Simulation summary

r2SCAN predicts that Rb2KRhF6 (Fm-3m) has an average volume per atom of 18 Å^3/atom. Measurements on it find a volume of 17.48 Å³/atom (diffraction).

r2SCAN predicts that L12 Ag3Mg (Pm-3m) has an average volume per atom of 17 Å^3/atom. Measurements on it find a volume of 17.34 Å³/atom (diffraction).

LAK gives AuInTe2 (I-42d) an average volume per atom of 35 Å^3/atom.

r²SCAN+rVV10 gives Z-phase TaCrN (under biaxial strain of -1.5% in the (001) plane) an average volume per atom of 11 Å^3/atom.

optB86b-vdW gives Cs2PdH2 (I4/mmm) an average volume per atom of 26 Å^3/atom.

PET-OMat-S (machine-learned potential) predicts that MgCd3Se2Te2 (Cmm2) has an average volume per atom of 32 Å^3/atom.

HSE06 predicts that K2PbZrTe4 (P2/m) has an average volume per atom of 35 Å^3/atom.

HISS gives PtAsTe (Pmn2_1) an average volume per atom of 22 Å^3/atom.

HSE06 predicts that HfFeIrIn (F-43m) (under biaxial strain of +1.2% in the (110) plane) has an average volume per atom of 16 Å^3/atom.

rVV10 gives Mo3S4SeTe (Cm) an average volume per atom of 20 Å^3/atom.

HSE06 predicts that Cu3Si (Pmm2) has an average volume per atom of 12 Å^3/atom.

Stillinger-Weber (force field) predicts that Cd4Hg2S3Te3 (Cm) has an average volume per atom of 29 Å^3/atom.

PBEsol predicts that TiPtAu2 (P4/mmm) has an average volume per atom of 16 Å^3/atom.

SevenNet-0 (machine-learned potential) predicts that Mg5S4Te (I-4m2) (under biaxial strain of +1.5% in the (001) plane) has an average volume per atom of 25 Å^3/atom.

LDA gives B5P3Sb2 (R3m) an average volume per atom of 14 Å^3/atom.

MACE-MPA-0+D3(BJ) (machine-learned potential) predicts that Al2Ga2SbAs3 (Pmm2) has an average volume per atom of 24 Å^3/atom.